Calculated properties

Within vdW-DF2, Ac1 Br1 S1 (P4/nmm) (uniaxially strained by +2.4% along [001]) is found to have a volume of 34.9 Å³/atom.

As1 Be1 Rb1 (P-6m2) was studied in PET-OMAD-S (machine-learned potential), where its bulk modulus equals 40 GPa.

Within PBEsol, LiTiIrSi (F-43m) is found to have a birefringence (extraordinary less ordinary index) of 0.000.

Al5 N1 P3 Sb1 (Cm) was studied in SevenNet-l3i5 (machine-learned potential), where its elastic Debye temperature equals 414.2 K.

Within r²SCAN0, In1 K2 S4 Sc1 (P-3m1) is found to have a calculated band gap of 3.99 eV.

Cs1 Mg2 P2 Rb1 (P4mm) was studied in r2SCAN, where its volume equals 28.1 Å³/atom.

Ta2RuNi (P4/mmm) was studied in PBEsol, where its bulk modulus equals 248 GPa.

Within LDA, Cs1 O1 Rb1 (F-43m) is found to have a bulk modulus of 33 GPa.

Au3 Bi2 Cs1 Rb2 (R-3m) was studied in SCAN, where its energy of formation equals -0.49 eV/atom.

Within rev-vdW-DF2, As2 S1 Se2 (R-3m) (remark: without LO-TO splitting) is found to have a top optical phonon of 257 cm-1.

Within HSE06, Ba1 Nb2 O6 (P4/mmm) is found to have a calculated band gap of 2.88 eV. Experiment gives Ba1 Nb2 O6 (C2221) a band gap of 3.84 eV (powder, diffuse reflectance).

FeNi4 (Immm) was studied in PBEsol, where its lowest optical phonon at the zone centre (negative if imaginary) equals 122.7 cm⁻¹.

S4 Sc3 (I4/mmm) (-0.8% (100) biaxial strain) was studied in PBEsol, where its phonon-limited resistivity at 300 K equals 21.2 μΩ cm.

Within r2SCAN, K2ThSnSe4 (P2/m) is found to have a mean electronic relative permittivity of 6.081 and a long-wavelength refractive index (mean over directions) of 2.466.

chalcopyrite MgSiN2 (I-42d) (+2% (001) biaxial strain) was studied in PBEsol, where its energy relative to the unstrained cell equals 3.911 meV/atom and its mean in-plane stress, positive in tension equals 2.950 GPa.

Within MACE-MPA-0 (machine-learned potential), Cd1 Ni1 O1 S1 (P4/nmm) is found to have a lowest optical phonon at the zone centre (negative if imaginary) of -40.13 cm⁻¹.